NiAu4Zn3 (space group P4/mmm) by r²SCAN -> mean Bader charge on nickel atoms 0.31 e, mean Bader charge on gold atoms -0.55 e, mean Bader charge on zinc atoms 0.63 e
monoclinic FeCo2Pt6 (space group C2/m) by r²SCAN -> Fe 3d PDOS at EF (states/eV/Fe atom) 0.50, Co 3d PDOS at EF (states/eV/Co atom) 0.88, Pt 5d PDOS at EF (states/eV/Pt atom) 0.50
ThCr2Ge2 (space group I4/mmm) by r²SCAN -> Cr quadrupolar coupling constant CQ (absolute value) 6.01 MHz, frequency of the uppermost Cr NQR line 3.00 MHz, Vzz at the Ge nucleus 9.88 ×10²¹ V/m², asymmetry parameter of the electric field gradient at Ge 0.00, Ge quadrupolar coupling constant CQ (absolute value) 46.8 MHz, frequency of the uppermost Ge NQR line 7.81 MHz
Na4Ba3As4 (space group Immm) by HSE -> calculated smallest direct gap 0.76 eV, calculated band gap with SOC 0.53 eV
cubic LuUF6 (space group Fm-3m) by r2SCAN+U -> U 5f PDOS per atom integrated over occupied states 3.2, band center ε_5f − E_VBM of occupied U states -0.02 eV, F 2p PDOS per atom integrated over occupied states 5.5, band center ε_2p − E_VBM of occupied F states -6.88 eV
monoclinic RbNaRuO4 (space group P21/m) by r²SCAN -> net magnetic moment μ 0.00 Bohr magnetons per atom
tetragonal Sc2Mg2PtCuZn2 (space group P-4m2) by r²SCAN -> CIELAB lightness 73, CIELAB red-green coordinate a* 8, yellowness (b*) 10, metric chroma C*ab 13
rhombohedral AgPb2PuO6 (space group R3) by r²SCAN -> basal-plane hole effective mass 4.6 m_e, effective hole mass along the crystallographic c axis 11 m_e
hexagonal Tm3Ni7B2 (space group P63/mmc) by r²SCAN (remark: 4f levels left out) -> calculated electronic band gap 0.00 eV
orthorhombic Pb2NpO5 (space group Immm) by r²SCAN -> formation enthalpy -2.19 eV per atom
orthorhombic Re3B (space group Cmcm) by r²SCAN -> CIELAB lightness 81, CIELAB red-green coordinate a* -1, yellowness (b*) 4, metric chroma C*ab 4
hexagonal DyNi2Ga3 (space group P6/mmm) by r²SCAN -> shear modulus G 60.7 GPa, Young modulus 157 GPa, Poisson's coefficient ν 0.29, calculated density 8.81 g/cm3, inverse volume compressibility 126 GPa, universal anisotropy index A^U 0.10
Li2NpO3 (space group Cmmm) by r²SCAN -> conduction-band effective mass 7.00 m_e
C6H2N3O7Tl (space group P21/c) by r2SCAN+rVV10 -> average Bader volume per Tl atom 27.4 Å^3, average Bader volume per C atom 9.0 Å^3, average Bader volume per O atom 15.2 Å^3, average Bader volume per N atom 7.2 Å^3, average Bader volume per H atom 4.7 Å^3
K2FeIO6 (space group Fm-3m) by r²SCAN -> calculated electronic band gap 1.15 eV
Sb3Te (space group R-3m) by r2SCAN+rVV10 -> single-crystal elastic constant C11 86.8 GPa, single-crystal elastic constant C12 39.1 GPa, single-crystal elastic constant C13 55.2 GPa, single-crystal elastic constant C33 72.2 GPa, single-crystal elastic constant C44 38.6 GPa, single-crystal elastic constant C14 22.1 GPa
rhombohedral Hf2V3Ir (space group R-3m) by r²SCAN -> ρλ along the worst axis 23.4 ×10⁻¹⁶ Ω m²
tetragonal BaScHS2 (space group P4/mmm) by r2SCAN shifted to the HSE06 gap -> refractive index n (λ → ∞) 2.40, high-frequency dielectric constant ε∞ 5.76, refractive index at a wavelength of 589 nm 2.61, long-wavelength Δn 0.301, birefringence Δn at 589 nm 0.451, photon energy hν at the 1 per micron onset of direct absorption 2.76 eV
triclinic C12H9Br2NO2S (space group P-1) by r2SCAN+rVV10 -> average Bader volume per C atom 10.6 Å^3, average Bader volume per H atom 6.1 Å^3, average Bader volume per O atom 17.3 Å^3, average Bader volume per N atom 13.9 Å^3, average Bader volume per S atom 5.6 Å^3, average Bader volume per Br atom 36.8 Å^3
BaMg(CO3)2 (space group R-3m) by r²SCAN -> shear modulus G 36.9 GPa, Young modulus 96.1 GPa, Poisson's coefficient ν 0.30, calculated density 3.86 g/cm3, inverse volume compressibility 73.7 GPa, universal anisotropy index A^U 2.7 [observed: BaMg(CO3)2 (R-3c): bulk modulus = 66.2 GPa (single crystal, single-crystal X-ray diffraction in a diamond-anvil cell); BaMg(CO3)2 (norsethite, R32): density = 3.84 g/cm³ (calculated from lattice constants, X-ray density)]
tetragonal La2Pd9Ag (space group P4/mmm) by r²SCAN -> imaginary part of the interband dielectric function at 0.5 eV 29, imaginary part of the interband dielectric function at 0.75 eV 24, imaginary part of the interband dielectric function at 1 eV 19, imaginary part of the interband dielectric function at 1.25 eV 18, imaginary part of the interband dielectric function at 1.5 eV 20, imaginary part of the interband dielectric function at 2 eV 17
orthorhombic SrPd5Sn2 (space group Immm) by r²SCAN -> plasma frequency ωp 3.98 eV, Fermi-surface rms average of vF 5.12 ×10⁵ m/s, resistivity–mean free path product (ρλ) 17.6 ×10⁻¹⁶ Ω m², min. plasma freq. 3.08 eV, highest plasma frequency ωp in any direction 4.90 eV, ρ0λ along the best axis 12.5 ×10⁻¹⁶ Ω m²
SrCa3Pt8 (space group R3m) by r²SCAN -> reflectance at a wavelength of 450 nm 51 %, reflectance at a wavelength of 550 nm 60 %, reflectance at a wavelength of 633 nm 60 %, reflectance at a wavelength of 650 nm 61 %
Ca2IrInC (space group P4/mmm) by r²SCAN -> small-sphere absorption in water over the 400–700 nm range 21 μm²/μm³, small-sphere absorption in water over the 700–1350 nm range 7.8 μm²/μm³